With r2SCAN, we obtain for Ti2Ni2InP [R3m] a volume of 15.4 A^3/atom.
Calculations on CsAlO2 (cesium aluminate) [Fd-3m] (+1% isotropic strain within the (001) plane) with PBE yield a volume of 17.5 A^3/atom. When unstrained CsAlO2 (Fd-3m) is measured, the volume is 16.60 Å³/atom (diffraction).
With r2SCAN+rVV10, we obtain for rock-salt scandium antimonide [Fm-3m] a volume of 25.3 A^3/atom. As measured, ScSb (Fm-3m) has a volume of 24.87 Å³/atom (diffraction).
With PET-OMAD-S (machine-learned potential), we obtain for ordered Cd0.5Zn0.5S0.75Se0.25 [P3m1] a volume of 22.7 A^3/atom.
With PBE+U, we obtain for rutile-type zinc fluoride a volume of 11.6 A^3/atom. When ZnF2 (P42/mnm) is measured, the volume is 11.56 Å³/atom (diffraction).
Calculations on Co3Ni4Cu3 [P3m1] (-2% biaxial strain in the (0001) plane) with PET-OMat-S (machine-learned potential) yield a volume of 10.8 A^3/atom.
With MACE-MPA-0+D3(BJ) (machine-learned potential), we obtain for SiCO4 [Cmmm] (at 2 GPa) (remark: doubtful: it relaxed to a cell whose proportions differ from the given one's by over 8%) a volume of 8.1 A^3/atom.
With MACE-MPA-0+D3(BJ) (machine-learned potential), we obtain for ordered ScTa0.5Nb0.5O4 [I-4] (-3% isotropic strain within the (001) plane) a volume of 10.6 A^3/atom.
Calculations on ordered Rb0.5Li0.5TaO3 [Pmm2] with optB88-vdW yield a volume of 12.8 A^3/atom.
With MACE-MPA-0 (machine-learned potential), we obtain for antiperovskite Sc3InN [Pm-3m] a volume of 17.9 A^3/atom. Measurements on it find a volume of 17.60 Å³/atom (diffraction).
Calculations on stannite copper zinc germanium selenide (+1.5% isotropic strain within the (001) plane) with PBE+D3(BJ) yield a volume of 22.2 A^3/atom. When unstrained Cu2ZnGeSe4 (I-42m) is measured, the volume is 21.73 Å³/atom (diffraction).
With MACE-MPA-0 (machine-learned potential), we obtain for W2MoO9 [P4/mmm] (at 3 GPa) a volume of 14.1 A^3/atom.
Calculations on NiCu2Zn [P4/mmm] (at 3 GPa) with PET-OMAD-S (machine-learned potential) yield a volume of 11.2 A^3/atom. Experimentally, NiCu2Zn (P4/mmm) at ambient pressure has a volume of 12.01 Å³/atom (diffraction).
Calculations on ScGaO3 [C2/m] with PBE yield a volume of 11.3 A^3/atom.
Calculations on Ba2ZrRuO6 [P4/mmm] with SevenNet-0 (machine-learned potential) (remark: not the ground state) yield a volume of 14.5 A^3/atom.
With PET-OMat-S (machine-learned potential), we obtain for Cu3CS [Amm2] a volume of 12.2 A^3/atom.
With PET-MAD-S 1.6 (machine-learned potential), we obtain for HfGe3O8 [Cmmm] (-3.6% isotropic strain within the (001) plane) a volume of 9.6 A^3/atom.
Calculations on Ga7P4As2Sb [Cm] with PBE+D3(BJ) yield a volume of 22.4 A^3/atom.
With PBE, we obtain for Mg3CdS3Se [Amm2] a volume of 24.7 A^3/atom.
Calculations on MnO (manganese(II) oxide) [R-3m] with PBE yield a volume of 10.9 A^3/atom. In experiments on MnO (Fm-3m), the volume is 10.97 Å³/atom (diffraction).
With MACE-MPA-0+D3(BJ) (machine-learned potential), we obtain for Al4PAs3 [Cm] (-1.5% biaxial strain in the (001) plane) a volume of 21.9 A^3/atom.
With PBE+U, we obtain for EuFe4Pt4Al4 [I4/mmm] a volume of 15.8 A^3/atom.
Calculations on Mg7SeTe6 [R-3m] (+1.2% biaxial strain in the (0001) plane) with PBE yield a volume of 26.2 A^3/atom.
With LDA, we obtain for CuBiH4 [Cmmm] a volume of 10.6 A^3/atom.